Simulation summary

With GFN1-xTB (tight binding), we obtain for WMoS3Se in No. 8 a calculated minimum direct band gap of 1.562 eV.
Experiment gives unstrained GaP (F-43m) a smallest direct gap of 2.9 eV (0 K). With PW91, we obtain for gallium phosphide (-2% biaxial strain in the (110) plane) a calculated minimum direct band gap of 1.548 eV.
With PW91, we obtain for BaCaHf2O6 in No. 121 (at 1.5 GPa) a calculated minimum direct band gap of 4.071 eV.
Calculations on NaAgNb2O6 in No. 146 with PBE0@PBE yield a calculated minimum direct band gap of 4.961 eV.
In the lab, Bi2Te3 (R-3m) shows a smallest direct gap of 0.18 eV. Calculations on Bi2Te3 in R-3m with HSE06@PBE yield a calculated minimum direct band gap of 0.532 eV.
With PBE0, we obtain for AlBN2 in No. 25 a calculated minimum direct band gap of 4.979 eV.
Calculations on ordered Sn0.5Si0.5O2 in No. 65 with PBE+D3 yield a calculated minimum direct band gap of 2.167 eV.
Calculations on WMo3S4Se4 in No. 6 (-1% biaxial strain in the (001) plane) with HSE06@PBE yield a calculated minimum direct band gap of 1.553 eV.
Measurements on SnO2 (P42/mnm) find a band gap of 3.6 eV (tetragonal). With GW (G₀W₀@PBE), we obtain for rutile tin dioxide in No. 136 a calculated minimum direct band gap of 2.603 eV.
With DFT (r2SCAN), we obtain for Zn2InAl3O8 in No. 8 (-3% biaxial strain in the (010) plane) a calculated minimum direct band gap of 2.796 eV.
Calculations on Cd2Zn5STe6 in R3m with hybrid DFT (HSE06) yield a calculated minimum direct band gap of 1.092 eV.
In experiments on Cd0.5Zn0.5Se (alloy, F-43m), the band gap is 2.1 eV (experimental value quoted from Adachi's 2009 compilation). With HSE06@PBE, we obtain for ordered Cd0.5Zn0.5Se in No. 156 a calculated minimum direct band gap of 1.466 eV.
As measured, CdSe (F-43m) has a band gap of 1.7 eV (sphalerite, 300 K, direct). With GW (G₀W₀@PBEsol), we obtain for cubic cadmium selenide in No. 216 a calculated minimum direct band gap of 1.215 eV.
With PBE0@PBE, we obtain for Li2Zn3Te4 in No. 215 a calculated minimum direct band gap of 2.994 eV.
With hybrid DFT (HSE06), we obtain for ordered Hf0.5Zr0.5O2 in No. 125 a calculated minimum direct band gap of 5.536 eV.
Calculations on cubic perovskite cesium germanium bromide with GLLB-SC yield a calculated minimum direct band gap of 1.191 eV.